Experiment gives CdSe (wurtzite, P63mc) a bulk modulus of 53 GPa. When zinc-blende CdSe (F-43m) is calculated with PBEsol, the bulk modulus K is 52 GPa. We ran PET-OMat-S (machine-learned potential) on VHfCN (R3m) and found that its bulk modulus K is 248 GPa. Experimentally, ZnGa2O4 (Fd-3m) has a bulk modulus of 233 GPa (spinel). When spinel ZnGa2O4 is calculated with SevenNet-0 (machine-learned potential), the bulk modulus K is 165 GPa. When Sn3S2Se (P-3m1) is calculated with LDA, the bulk modulus K is 63 GPa. When cubic Li3Bi is calculated with PW91, the bulk modulus K is 29 GPa. When Cu2HgSiO4 (P-3m1) is calculated with SevenNet-l3i5 (machine-learned potential), the bulk modulus K is 146 GPa. When ordered W0.5Mo0.5Te2 (P-6m2) is calculated with MACE-MPA-0+D3(BJ) (machine-learned potential), the bulk modulus K is 47 GPa. We ran LDA on ScHg3C (Pm-3m) and found that its bulk modulus K is 87 GPa.